Formula; Space group; Case; measured; Functional; Remark; Result
ordered Ge0.75Si0.25; C2/m, no. 12; -; -; DFT (r2SCAN); without LO-TO splitting; ω_max(Γ) 458 1/cm
Ga3PAs2; Imm2; -; -; hybrid DFT (HSE06); -; computed band-gap energy 2.1 eV
Mo7Ag; C2/m, no. 12; +1% biaxial strain in the (001) plane; -; DFT (PBEsol); -; "DOS within ~0.2 eV of E_F 0.693 states/eV per atom; E_strain 3.635 meV atom⁻¹; average in-plane stress (tensile positive) 3.931 GPa"
ZrSiO4 (zirconium orthosilicate); Cmmm, no. 65; at 3 GPa; -; mBJ; -; computed E_g^dir 2.773 eV
alpha-manganese(II) telluride; -; -3% uniaxial strain along [0001]; unstrained MnTe (P63/mmc): band gap = 1.3 eV (approximate); DFT (r2SCAN); -; computed band-gap energy 0.7 eV
WSSe; P-6m2, no. 187; +0.8% biaxial strain in the (0001) plane; -; GFN1-xTB (tight binding); -; "E_strain 1.582 meV atom⁻¹; average in-plane stress (tensile positive) 1.725 GPa"
Pb3ZrTi2O9; Pmm2; -2% biaxial strain in the (100) plane; -; DFT (PBEsol); -; V/N 13 A^3/atom
PbAl2SnO6; R32; -; -; DFT (PBEsol); doubtful; DOS within ~0.2 eV of E_F 0.086 states/eV per atom
Co (cobalt); Fm-3m, no. 225; -; "C12 = 160 GPa (298 K), Poisson's ratio = 0.337 (β (fcc), 298 K); Co (hcp, P63/mmc): longitudinal speed of sound = 5.73 km/s (293 K)"; DFT (LDA); doubtful; "DOS within ~0.2 eV of E_F 1.226 states/eV per atom; spin polarisation near the Fermi level -59.21 %; stiffness matrix element C12 220.9 GPa; ν_H 0.296; longitudinal acoustic velocity (polycrystalline average) 6.724 km/s"
CdMnTe2; P3m1; -; -; DFT (PBE); not the ground state; "crystallographic density D_x 5.141 g cm⁻³; ⟨d_NN⟩ 2.776 Å; a-axis lattice constant 4.596 Å; c 7.461 Å; ⟨d⟩ from the Te site to its 4 NNs 2.811 Å"
Cs2MoCdF6; Fm-3m, no. 225; -; -; hybrid DFT (HSE06); -; net magnetic moment μ 0.2 μB per atom
TiWAl4; Amm2, no. 38; -; -; DFT (r2SCAN); -; "crystallographic density D_x 6.161 g cm⁻³; ⟨d_NN⟩ 2.674 Å; a-axis lattice constant 4.034 Å; b-axis lattice constant 3.821 Å; c 11.88 Å; ⟨d⟩ from the W site to its 12 NNs 2.783 Å"